Relaxed structures from a DFT study of interstitial Cu in MoS2 (R3m)

They can include metastable forms and reference structures, such as a clean host or a free molecule. Learned potentials proposed many of the starting structures, and made any amorphous part.

A periodic cell (CuMo16S32, charge -1), relaxed in r2SCAN+rVV10 with forces of up to 0.14 eV/Å left:
49
Lattice="6.3508 -3.6667 -6.1949 0 7.3333 -6.1949 6.3508 3.6667 6.1949" pbc="T T T"
Mo 6.325 3.678 -12.341
S 6.35 3.674 -7.773
S 11.112 6.412 -7.645
Mo 4.765 -0.915 -6.192
Mo 7.914 -0.912 -6.226
Mo 3.198 1.835 -6.22
Mo 6.328 1.834 -6.219
Mo 4.761 4.593 -6.215
Mo 7.94 4.576 -6.2
Mo 3.235 7.305 -6.217
Mo 6.291 7.308 -6.217
Mo 11.111 4.567 -6.148
Mo 9.55 7.341 -6.146
S 7.928 0.923 -4.673
S 3.187 3.667 -4.652
S 6.338 3.668 -4.652
S 6.343 -1.803 -4.616
S 4.762 0.929 -4.633
S 9.504 3.656 -4.621
S 1.614 6.412 -4.645
S 4.763 6.401 -4.61
S 7.91 6.412 -4.646
S 11.114 6.41 -4.553
S 4.762 -0.939 -1.631
S 3.181 1.833 -1.572
S 6.342 1.832 -1.574
S 9.541 1.818 -1.559
S 1.581 4.592 -1.574
S 4.762 4.571 -1.593
S 7.942 4.591 -1.574
S 11.113 4.569 -1.598
S 3.192 7.347 -1.561
S 6.33 7.349 -1.56
S 9.525 7.34 -1.579
S 1.572 -0.903 -1.532
S 7.95 -0.903 -1.533
Mo 4.766 2.745 -0.019
Mo 7.955 2.754 -0.03
Mo 3.178 5.506 -0.026
Mo 6.348 5.505 -0.026
Mo 7.939 8.243 -0.005
S 3.099 1.792 1.539
S 6.426 1.792 1.544
S 7.949 4.59 1.522
S 9.532 1.863 1.577
S 4.762 4.665 1.556
S 6.371 7.324 1.573
Cu 4.761 2.734 2.651
S 6.332 5.484 4.634
